First-principles data

| Compound | Space group | Case | Method | Remark | Result | measured |
|---|---|---|---|---|---|---|
| tetragonal MoAl | #129 | - | HSE06 | - | electronic density of states near the Fermi level (within about 0.2 eV) 0.356 states/eV per atom; ⟨v_F⟩ 5.931 10⁵ m/s | - |
| InGa6AlN8 | F-43m | neutral Al-on-Ga antisite, 32-atom cell, from the pure elements | BEEF-vdW | - | formation enthalpy -1.86 eV | - |
| LaMnGe | P4/nmm | - | r²SCAN+rVV10 | - | electronic density of states near the Fermi level (within about 0.4 eV) 0.591 states/eV per atom; degree of spin polarisation around E_F -45.41 %; highest spin magnetic moment among all atomic sites 4.043 μ_B | ordered moment 3.58 μB (for Mn, 2 K, neutron powder diffraction) |
| monoclinic RbNaCuAs | #11 | - | PBEsol | doubtful | mean electronic dielectric constant ε_∞ 8.393; orientationally averaged refractive index in the long-wavelength limit 2.897 | - |
| monoclinic Ba₂GeSe₄ | #11 | substitutional Fe on the Ge site, 1 in 4 | BLYP | - | cell spin magnetic moment 4 μ_B; highest spin magnetic moment among all atomic sites 3.138 μ_B | - |
| η2-AlCu | #12 | substitutional Bi on the Al site (next to 5 Al and 6 Cu), 1 in 15 | mBEEF | - | electronic density of states near the Fermi level (within about 0.4 eV) 0.241 states/eV per atom | - |
| CdZn2O3 | Cc | - | PBEsol | - | average volume per atom 13.0 Å3/atom | - |
| pyrite platinum pernitride | - | substitutional Be on the N site, 1 in 16 | MS-PBEl | doubtful | computed maximum bandgap in the neighbourhood of the Fermi energy 0.443 eV | - |
| rhombohedral Sc₂SbBi | #166 | neutral Bi-on-Sb antisite, 28-atom cell | PBEsol | - | electronic density of states near the Fermi level (within about 0.4 eV) 0.226 states/eV per atom | - |
| tetragonal Ta₄V₃Rh | #123 | substitutional Ti on the vanadium site (site 3 of 3), 1 in 12 | HSE06 | - | electronic density of states near the Fermi level (within about 0.4 eV) 0.857 states/eV per atom | - |
| TaS2H | R3m | sheet, 2 layers | TASK | - | ionisation energy 6.66 eV | - |
| beta-NaFeO2-type zinc germanium nitride | - | substitutional Be on the Zn site, 1 in 8 | r2SCAN | - | computed maximum bandgap in the neighbourhood of the Fermi energy 2.440 eV; computed energy of the lowest unoccupied state relative to the highest occupied state 2.440 eV | undoped ZnGeN2 (beta-NaFeO2-type orthorhombic, Pna21): band gap 3.4 eV (powder, UV-vis diffuse reflectance) |
| orthorhombic VWGeSi₃ | #38 | neutral Ge-on-Si antisite (next to 3 Ge, 2 Si, 2 V and 3 W), 36-atom cell | r2SCAN | - | mean outward relaxation of the nearest neighbours around the defect 0.021 Å; maximum atomic displacement in the host lattice 0.028 Å | - |
| monoclinic CuInGeO₄ | #9 | substitutional Cr on the Ge site, 1 in 4 | vdW-DF2 | doubtful: it includes the strain energy of another functional's geometry | substitution energy -1.80 eV | - |
| hexagonal Ta₂AgAl₃ | #194 | - | HSE06 | doubtful: it includes the strain energy of another functional's geometry | formation energy from the elements -0.29 eV/atom | - |
| orthorhombic InAlB₂N₄ | #25 | neutral N monovacancy (next to 1 Al, 2 B and 1 In), 32-atom cell, from the pure elements | MACE-MPA-0+D3(BJ) (machine-learned potential) | - | formation enthalpy 0.84 eV | - |